crystal  symmetry  case  theory  result  experiment
FeGe2  I4/mcm  -  DFT-r2SCAN  ρ 7.77 g/cm^3; energy relative to the most stable decomposition products 130 meV per atom; atomisation energy per atom 4.05 eV atom⁻¹; density of states at the Fermi level 0.15 per eV per atom  density 7.7 g/cm³ (tetragonal)
NaZn4Sb3  P63/mmc  (10-12) surface  DFT-PBEsol  work function Φ 4.04 eV  -
Sr-åkermanite (Sr2MgSi2O7)  P-421m  -  DFT-r2SCAN  compression modulus 95 GPa  bulk modulus 107 GPa (high-pressure synchrotron X-ray diffraction)
Sr2AuSb (331) surface  Fm-3m, #225  -  r²SCAN+rVV10  surface energy 0.70 J m⁻²  -